r2SCAN+D3 run on YbAgGe [P-62m] finished: shear modulus of a randomly oriented polycrystal = 36.8 GPa, orientation-averaged Young's modulus = 95.9 GPa, isotropic Poisson's ratio = 0.303, elastic stiffness constant C11 = 118 GPa, elastic stiffness constant C12 = 54.0 GPa, elastic stiffness constant C13 = 68.8 GPa; vs experiment: C11 = 61.8 GPa (hexagonal, single crystal, 4.2 K, zero field, ultrasonic phase comparison)
GGA-PBEsol run on xenotime holmium phosphate finished: shear modulus of a randomly oriented polycrystal = 67.7 GPa, orientation-averaged Young's modulus = 177 GPa, isotropic Poisson's ratio = 0.309, elastic stiffness constant C11 = 288 GPa, elastic stiffness constant C12 = 33.2 GPa, elastic stiffness constant C13 = 102 GPa; vs experiment: Young's modulus = 170 GPa (polycrystal, 98% dense), Poisson's ratio = 0.299 (polycrystal, 98% dense)